DFT-PBEsol gives hexagonal ZrSi$_{2}$ (P6/mmm, no. 191) a resistivity times mean free path, ρλ (in the basal plane) of 8.031 10⁻¹⁶ Ω m², a resistivity times mean free path, ρλ (along c) of 7.710 10⁻¹⁶ Ω m² and an energy relative to the Cmcm structure of 367.3 meV/atom. optB88-vdW predicts that MgZn4SSe4 (I-4m2) (-1% uniaxial strain along [001]) has a volume of 23 Å³/atom. DFT-r2SCAN predicts that orthorhombic NbVO$_{5}$ (Pmn2$_{1}$, no. 31) (+0.8% (001) biaxial strain) has a lowest optical phonon at the zone centre (negative if imaginary) of 33.18 cm⁻¹, a mean electronic relative permittivity of 4.987 and a long-wavelength refractive index (mean over directions) of 2.233. PET-OMat-S (machine-learned potential) gives GeHf2SiSb2 (P-4m2) a shear modulus (Hill average) of 62.22 GPa, a Young's modulus (Hill average) of 155.0 GPa, an elastic constant C11 of 153.3 GPa, an elastic constant C12 of 82.80 GPa, an elastic constant C13 of 64.64 GPa and an elastic constant C33 of 184.4 GPa. DFT-r2SCAN gives Sn3PO4F3 (R3) a lowest optical phonon at the zone centre (negative if imaginary) of 61.22 cm⁻¹, a mean electronic relative permittivity of 3.373, a long-wavelength refractive index (mean over directions) of 1.837 and a birefringence (extraordinary less ordinary index) of -0.004. As measured, it has a size of the birefringence of 0.027 (at 546 nm, polarizing microscope with Berek compensator). r2SCAN+D3(BJ)-ATM+SOC predicts that rhombohedral In$_{4}$Al$_{3}$N$_{7}$ (R3m, no. 160) has a volume of 13 Å³/atom. GW (G₀W₀@r2SCAN) predicts that Sr2ZnO3 (Immm) (on the lattice of Ca2ZnO3) has a calculated band gap of 4.9 eV. DSH predicts that LuOBr (P4/nmm) (on the lattice of LaOBr) has a calculated band gap of 5.3 eV. MS0 predicts that orthorhombic TaRuNiCu (Pmmm, no. 47) (-1.6% (001) biaxial strain) has a volume of 13 Å³/atom. DFT-PBEsol gives rhombohedral CuSnAsSb (R3m, no. 160) an elastic Debye temperature of 163.8 K. SOGGA predicts that rhombohedral MgZn$_{3}$S$_{3}$Se (R3m, no. 160) (fixed CdZn$_{3}$S$_{3}$Se cell) has a calculated band gap of 1.9 eV. DFT-r2SCAN predicts that tetragonal GdAuZn$_{2}$Ga (I$\bar{4}$m2, no. 119) has a net magnetic moment of 1.5 μB/atom. PET-OMat-S+D3(BJ) (machine-learned potential) predicts that rhombohedral Mg$_{5}$ZnS$_{3}$Se$_{3}$ (R3, no. 146) has a formation energy of -1.2 eV/atom. optB88-vdW predicts that Hf2Se3Te (P3m1) (-2.25% uniaxial strain along [1-100], other dimensions held) has a density of states within about 0.2 eV of the Fermi level of 0.192 states/eV per atom. DFT (LDA) predicts that SnSe2 (I-42d) (remark: doubtful: it relaxed to a cell whose proportions differ from the given one's by over 8%) has a volume of 28 Å³/atom. When SnSe2 (P-3m1) is measured, the volume is 25.64 Å³/atom (diffraction). DFT-PBEsol gives chalcopyrite BeSiN2 (I-42d) (at 7.5 GPa) a volume of 8 Å³/atom. In experiments on BeSiN2 (Pna21) at ambient pressure, the volume is 8.36 Å³/atom (diffraction).